How well do first-principles methods describe γ-Ti3O5 (C2/c)?

Volume. Calculations give 10.63 Å³/atom with r2SCAN, 10.61 Å³/atom with r²SCAN+rVV10, 10.85 Å³/atom with MACE-MPA-0 (machine-learned potential), 9.472 Å³/atom with GFN1-xTB (tight binding), 10.49 Å³/atom with WC, 10.9 Å³/atom with r²SCAN+U, 10.79 Å³/atom with PBE, 10.57 Å³/atom with PET-MAD-S 1.6 (machine-learned potential) and 10.46 Å³/atom with PBEsol. Experiment gives 10.68 Å³/atom (300 K, diffraction).

Density. Calculations give 4.38 g/cm³ with r²SCAN+rVV10, 4.26 g/cm³ with r²SCAN+U, 4.3 g/cm³ with PBE and 4.368 g/cm³ with r2SCAN. Experiment gives 4.35 g/cm³ (γ, monoclinic, X-ray density).